Simulation summary

Within rev-vdW-DF2, Pb_Au in fluorite-type purple gold (1 in 16) (remark: doubtful: it includes the strain energy of another functional's geometry) is found to have a substitution energy of 2.31 eV.
Rb2TcBr2I4 (C2/m) was studied in DFT (PBEsol), where its volume per atom equals 34.8 Å³/atom.
Within r2SCAN+D3(BJ), Bi_Ta (next to 4 S and 2 Se) in Ta3MoS6Se2 (Imm2, orthorhombic) (1 in 6) is found to have a substitution energy of 5.29 eV.
strontium zirconium oxide (SrZrO3) (Pmc21, orthorhombic) was studied in BLYP, where its volume per atom equals 14.7 Å³/atom. Measurements on SrZrO3 (Pnma) find a volume of 13.79 Å³/atom (diffraction).
Cd substituting for In (site 2 of 3) in In3Al4As5Sb2 (Cm) (1 in 9) was studied in SCAN, where its calculated widest band gap in the vicinity of the Fermi level equals 0.436 eV and its calculated highest occupied to lowest unoccupied eigenvalue gap equals 0.000 eV.
The (101) surface of Rb2PdBr4Cl2 (I4/mmm) (17.6 Å film) was studied in r2SCAN meta-GGA, where its calculated min. direct gap equals 0.894 eV.
Within r2SCAN meta-GGA, a (101) slab of MgYSc4 (P4/mmm, tetragonal) (9.6 Å film) is found to have a mean NN distance of 3.125 Å, a distance between the top and bottom atomic planes of the slab of 8.298 Å and a minimum interatomic distance of 3.025 Å.
A (100) slab of UPTe (I4/mmm, tetragonal) (4.0 Å film) was studied in r2SCAN meta-GGA, where its E_vac − EF equals 4.72 eV.
Within DFT (PBEsol), a (100) slab of La4CoBi2 (I4/mmm, tetragonal) (7.4 Å film) is found to have a surface energy per unit area of 0.80 J/m2.
ordered InTa0.5Nb0.5O4 (P2, monoclinic) was studied in r2SCAN+rVV10, where its effective mass of electrons equals 1.25 m_e.
Within HSE06 hybrid DFT, Cs2Zn2STe2 (C2/m, monoclinic) is found to have a minimum interatomic distance of 2.303 Å.
Within HSE06 hybrid DFT, a (11-20) slab of CaZn (R-3m, rhombohedral) (4.3 Å film) is found to have a calculated bandgap energy of 0.00 eV.